Task: estimate the PBEsol result for Bi1 K2 La1 Te4 (P2/m, no. 10).
Answer: formation energy -1.01 eV per atom

Task: estimate the WC result for Co3 Ge1 (I4/mmm, no. 139).
Answer: density of states within about 0.2 eV of the Fermi level 1.290 states/eV per atom, mean Fermi velocity 2.094 10⁵ m/s, spin polarisation near the Fermi level -55.84 % and largest spin moment on one atom 1.336 μB

Q: What does r2SCAN give for Ag2 O7 P2 (C2/m, no. 12)?
A: The volume is 12.7 Å³ per atom.

Q: What does r2SCAN give for In4 Ir1 Pt1 Sr2 (Amm2, no. 38) (at the lattice parameters of Sr2CoIrIn4)?
A: The density of states within about 0.2 eV of the Fermi level is 0.469 states/eV per atom.

Task: estimate the LDA result for Be1 Mg1 O4 Zn2 (I-42m, no. 121).
Answer: calculated band gap 2.18 eV

Q: What does HSE06 give for Li2InGaO4 (I-4)?
A: The lowest optical phonon at the zone centre (negative if imaginary) is 163.4 cm⁻¹.

Q: What does BEEF-vdW give for Ir1 Nb1 Zn1 (Cmcm, no. 63)?
A: The density of states within about 0.2 eV of the Fermi level is 0.500 states/eV per atom.

Q: What does HSE06 give for Ge3 S2 Se4 (P-3m1, no. 164) (remark: doubtful)?
A: The calculated smallest direct gap is 0.965 eV.

Task: estimate the HSE06 result for Cd1 N1 Sc3 (Pm-3m, no. 221) (remark: without LO-TO splitting).
Answer: highest zone-center phonon frequency 435 cm⁻¹

Q: What does HSE06 give for C49-TiSi2 (under biaxial strain of +1% in the (100) plane)?
A: The density of states within about 0.2 eV of the Fermi level is 0.193 states/eV per atom, the energy relative to the unstrained cell is 2.553 meV/atom and the mean in-plane stress, positive in tension is 2.881 GPa.

Task: estimate the BEEF-vdW result for Mo1 Si2 W1 (P-6m2, no. 187).
Answer: density of states within about 0.2 eV of the Fermi level 0.358 states/eV per atom and mean Fermi velocity 4.306 10⁵ m/s

Q: What does PBEsol give for TaZnAg (P4/nmm) (on the lattice of TaAuAg)?
A: The resistivity times mean free path, ρλ (along c) is 21.92 10⁻¹⁶ Ω m².

Task: estimate the r2SCAN result for Au1 C2 K1 (P4_2/mmc, no. 131) (under biaxial strain of -1.2% in the (001) plane).
Answer: volume 24.3 Å³ per atom

Task: estimate the r2SCAN result for Cd4MgZnSe5Te (Cm).
Answer: calculated band gap 1.23 eV

Q: What does r2SCAN give for Ca1 O6 Si1 Te1 (P-6c2, no. 188)?
A: The formation energy is -2.30 eV per atom.

Q: What does PBEsol give for Ir3 Ru1 Sc4 (Im-3m, no. 229)?
A: The density of states within about 0.4 eV of the Fermi level is 0.308 states/eV per atom, the shear modulus (Hill average) is 85.51 GPa, the Young's modulus (Hill average) is 221.3 GPa, the highest zone-centre vibration of the computed cell is 293.8 cm⁻¹, the energy of mixing from ScIr and ScRu in the Pm-3m structure is -39.00 meV/atom and the Poisson's ratio (Hill average) is 0.294.

Q: What does r2SCAN give for epsilon-FeSi-type NiSi (-2.4% [001] uniaxial strain)?
A: The volume is 11.1 Å³ per atom.
Experimentally, unstrained NiSi (Pnma) has a volume of 12.10 Å³/atom (diffraction).

Q: What does PBEsol give for Cl5 Cs2 S1 Ta1 (I4mm, no. 107)?
A: The volume is 30.2 Å³ per atom.

Q: What does PBEsol give for I6 In1 K2 Tl3 (C2, no. 5) (remark: doubtful)?
A: The hole mass (harmonic mean over directions) is 0.602 m_e.

Task: estimate the PET-MAD-S 1.6 (machine-learned potential) result for As1 In4 N1 P2 (R3m, no. 160).
Answer: formation energy -0.17 eV per atom

Q: What does PBEsol give for Be1 Te1 (F-43m, no. 216) (-0.5% [001] uniaxial strain)?
A: The volume is 22.0 Å³ per atom.

Q: What does HSE06+D3(BJ) give for TaPt2Se2S3Te (Cm)?
A: The calculated band gap is 0.00 eV.

Q: What does r2SCAN+D3(BJ)-ATM give for KAgTiF6 (P312) (remark: without LO-TO splitting)?
A: The highest zone-center phonon frequency is 593 cm⁻¹.

Task: estimate the PBEsol result for Al2 S1 Sn1 (I-42d, no. 122) (remark: doubtful).
Answer: mean electronic relative permittivity 13.70 and long-wavelength refractive index (mean over directions) 3.701

Q: What does PBEsol give for MgYCu3Ag (R3m)?
A: The lowest optical phonon at the zone centre (negative if imaginary) is 94.51 cm⁻¹.

Task: estimate the SevenNet-l3i5 (machine-learned potential) result for CsRbPtH2 (R3m) (remark: doubtful: it relaxed to a cell whose proportions differ from the given one's by over 8%).
Answer: shear modulus (Hill average) 5.25 GPa, Young's modulus (Hill average) 13.86 GPa, elastic constant C11 15.81 GPa, elastic constant C12 7.95 GPa, elastic constant C13 10.65 GPa and elastic constant C33 35.06 GPa

Q: What does DSH give for Ga3 In1 Se1 Te3 (P3m1, no. 156) ((0001) in-plane biaxial strain of +1.5%, no out-of-plane cell relaxation)?
A: The calculated band gap is 1.29 eV.

Q: What does PET-MAD-S 1.6 (machine-learned potential) give for BeZnPb2Sb2As2 (P1)?
A: The volume is 27.8 Å³ per atom.

Task: estimate the r2SCAN result for Cs2 Li2 Se4 Zr1 (C222, no. 21).
Answer: lattice constant a 6.382 Å, lattice constant b 14.33 Å, lattice constant c 6.368 Å, density 3.915 g/cm³, mean distance to the nearest neighbour 2.832 Å and mean distance from Cs to its 16 nearest neighbours 4.074 Å

Q: What does MS1 give for Al1 In1 Te2 (Cm, no. 8)?
A: The hole mass (harmonic mean over directions) is 0.388 m_e.

Q: What does LDA give for B1 Ga1 P2 (R3m, no. 160)?
A: The volume is 15.5 Å³ per atom.

Task: estimate the PBEsol+DMFT result for C1 Ge1 Nb1 Zr1 (P-6m2, no. 187).
Answer: largest lasting moment of a d shell in the paramagnet 0.119 μB, largest instantaneous moment of a d shell 1.699 μB and mass enhancement of the quasiparticles 1.050